{"formula": "monoclinic B4N3P", "sg": "Cm, #8", "case": "-1% (001) biaxial strain", "xc": "PBEsol on HSE06 bands + SOC", "300 K electron mobility averaged over x, y and z [cm²/(V s)]": 492.3, "electron mobility at 300 K averaged over directions in the strained plane [cm²/(V s)]": 450.6, "300 K electron mobility, perpendicular to the plane of strain [cm²/(V s)]": 575.7, "300 K hole mobility μp, avg. over crystal directions [cm²/(V s)]": 413.0, "⟨μh⟩ in the strained plane (300 K) [cm²/(V s)]": 495.8}
{"formula": "tetragonal LiCd2GaTe4", "sg": "I-42m, #121", "case": "6 GPa", "xc": "DD-RSH-CAM", "theoretical Eg (direct) [eV]": 2.799}
{"formula": "Ni3In", "sg": "Pm-3m", "xc": "r2SCAN", "theoretical energy gap [eV]": 0.00, "measured": "Ni3In (P63/mmc): band gap 0 eV (a metal, no gap)"}
{"formula": "trigonal W2SnS4Se2", "sg": "P3m1, #156", "xc": "optB88-vdW", "near-Fermi-level density of states (DOS, window half-width ≈ 0.2 eV) [states/eV per atom]": 0.178}
{"formula": "tetragonal SrMgTiPt2", "sg": "I-4m2, #119", "xc": "r2SCAN", "near-Fermi-level density of states (DOS, window half-width ≈ 0.2 eV) [states/eV per atom]": 0.794, "Drude plasma energy ħω_p averaged over directions [eV]": 2.786, "ωp (basal plane) [eV]": 2.983, "Drude plasma energy ħω_p along the c axis [eV]": 2.345, "ρ0λ averaged over transport directions [10⁻¹⁶ Ω m²]": 19.61, "in-plane ρλ product [10⁻¹⁶ Ω m²]": 17.01}
{"formula": "RbBa2TaO5", "sg": "Immm", "xc": "LDA", "remark": "doubtful: it includes the strain energy of another functional's geometry", "formation energy from the elements [eV atom⁻¹]": -2.97}
{"formula": "tetragonal ordered Mg0.5Zn0.5RhN", "sg": "P4/mmm, #123", "xc": "AM05", "remark": "doubtful: it includes the strain energy of another functional's geometry", "formation energy from the elements [eV atom⁻¹]": 0.02}
{"formula": "monoclinic HfTa2Nb2", "sg": "C2/m, #12", "xc": "HSE06", "near-Fermi-level density of states (DOS, window half-width ≈ 0.2 eV) [states/eV per atom]": 1.044}
{"formula": "rhombohedral Ba3Mg3Sb2AsH3", "sg": "R3, #146", "xc": "r2SCAN", "remark": "without LO-TO splitting", "highest optical phonon frequency at Γ [cm⁻¹]": 1043}
{"formula": "rhombohedral Cs3PS3", "sg": "R3m, #160", "xc": "HSE06", "theoretical energy gap [eV]": 3.32}
{"formula": "rhombohedral Ga7P2N2Sb3", "sg": "R3m, #160", "xc": "HSE06", "formation energy from the elements [eV atom⁻¹]": -0.01}
{"formula": "tetragonal Cu5InP", "sg": "P4/mmm, #123", "xc": "vdW-DF2", "near-Fermi-level density of states (DOS, window half-width ≈ 0.2 eV) [states/eV per atom]": 0.346}
{"formula": "Mg2CdHgTe4", "sg": "P3m1", "xc": "SevenNet-0+D3(BJ) (machine-learned potential)", "frequency of the lowest Γ-point optical mode (negative values denote imaginary frequencies) [cm⁻¹]": 18.33}
{"formula": "tetragonal ordered W0.5Mo0.5Ru", "sg": "P4/mmm, #123", "xc": "LDA", "frequency of the lowest Γ-point optical mode (negative values denote imaginary frequencies) [cm⁻¹]": 124.7}
{"formula": "tetragonal Ir5Ni", "sg": "P4/mmm, #123", "case": "+2% (110) biaxial strain", "xc": "PBEsol", "frequency of the lowest Γ-point optical mode (negative values denote imaginary frequencies) [cm⁻¹]": 69.14}
{"formula": "cubic Gd3ScO", "sg": "Pm-3m, #221", "case": "-1.2% (001) biaxial strain", "xc": "HISS", "remark": "not the ground state", "net magnetization [μB per atom]": 4.96}
{"formula": "rhombohedral ordered Cs0.8Li0.2I", "sg": "R-3m, #166", "xc": "HISS+SOC", "theoretical Eg (direct) [eV]": 4.604}
{"formula": "orthorhombic TaNb2", "sg": "Cmmm, #65", "xc": "HSE06", "remark": "doubtful: it includes the strain energy of another functional's geometry", "formation energy from the elements [eV atom⁻¹]": 0.00}
{"formula": "K2LiIrCl6", "sg": "I4/m", "xc": "HSE06", "theoretical Eg (direct) [eV]": 3.274, "mh* (harmonic average over directions) [m₀]": 2.791, "arithmetic mean of the Voigt and Reuss shear moduli [GPa]": 9.28, "modulus of elasticity (Hill average) [GPa]": 24.79, "elastic stiffness constant C11 [GPa]": 44.78, "elastic stiffness constant C12 [GPa]": 14.54}
{"formula": "monoclinic ordered MoSi0.5Ge1.5", "sg": "Cm, #8", "xc": "PBEsol", "frequency of the lowest Γ-point optical mode (negative values denote imaginary frequencies) [cm⁻¹]": 156.3, "electron-phonon coupling constant λ": 0.125, "electron mean free path λ (300 K) [nm]": 18.99}
{"formula": "hexagonal Ta5NbN6", "sg": "P-62m, #189", "xc": "PET-OMat-S (machine-learned potential)", "formation energy from the elements [eV atom⁻¹]": -1.10}
{"formula": "Tl2SnMg2Te4", "sg": "C2/m", "xc": "PBEsol", "mean atomic volume [Å3/atom]": 31.9}
{"formula": "tetragonal Fe3Rh4Ge", "sg": "P4/mmm, #123", "case": "8 GPa", "xc": "PBEsol+SOC", "near-Fermi-level density of states (DOS, window half-width ≈ 0.2 eV) [states/eV per atom]": 0.882, "maximum spin magnetic moment on a single atom [Bohr magnetons]": 3.077, "maximum absolute local orbital moment [Bohr magnetons]": 0.092}
{"formula": "triclinic Co4Sb3AsS4", "sg": "P1, #1", "xc": "MS1", "alloy formation enthalpy from the Pca21 parent compounds CoAsS and CoSbS [meV/atom]": 17.55}